Simulation summary

## CaPd2GaSi (P4/nmm)
r2SCAN results
G: 29.6 GPa
tensile modulus: 81.2 GPa
Poisson ratio (ν): 0.37
crystal density: 6.45 g/cm³
K: 105 GPa
universal anisotropy index A^U: 0.51

## orthorhombic RhPt2B (Pmmn)
r2SCAN results
average imaginary part of the interband relative permittivity (800–2500 nm): 62

## La4AsN2Te2 (C2/m)
r2SCAN+rVV10 results
average atomic basin volume of lanthanum from Bader analysis: 22.5 Å³
average atomic basin volume of arsenic from Bader analysis: 32.7 Å³
average atomic basin volume of nitrogen from Bader analysis: 16.9 Å³
average atomic basin volume of tellurium from Bader analysis: 44.8 Å³

## monoclinic Sc4Ru2In5 (P2/m)
r2SCAN results
Sc 3d projected DOS at the Fermi level (states/eV per Sc atom): 0.67
Ru 4d projected DOS at the Fermi level (states/eV per Ru atom): 0.52
In 5s projected DOS at the Fermi level (states/eV per In atom): 0.048
In 5p projected DOS at the Fermi level (states/eV per In atom): 0.43

## Y2ScAl2 (Immm)
r2SCAN results
plasma frequency: 2.32 eV
root-mean-square Fermi velocity: 3.16 ×10⁵ m/s
ρλ: 31.9 ×10⁻¹⁶ Ω m²
min. plasma freq.: 1.78 eV
ħω_p (max): 2.96 eV
resistivity scaling figure of merit ρλ for the best axis: 22.1 ×10⁻¹⁶ Ω m²

## Sc8CAs3Te4 (R-3m)
r2SCAN results
G: 55.9 GPa
tensile modulus: 137 GPa
Poisson ratio (ν): 0.23
crystal density: 5.26 g/cm³
K: 83.9 GPa
universal anisotropy index A^U: 0.18

## ScPTe (Pmm2)
r2SCAN+rVV10 results
R at λ = 450 nm: 41 %
R at λ = 550 nm: 39 %
R at λ = 633 nm: 41 %
R at λ = 650 nm: 41 %

## TiSe2 (P63/mmc)
HSE06 results
calculated bandgap energy: 0.00 eV
experiment: TiSe2 (1T, normal (undistorted) phase, P-3m1): band gap = 0.08 eV (single crystal, ARPES)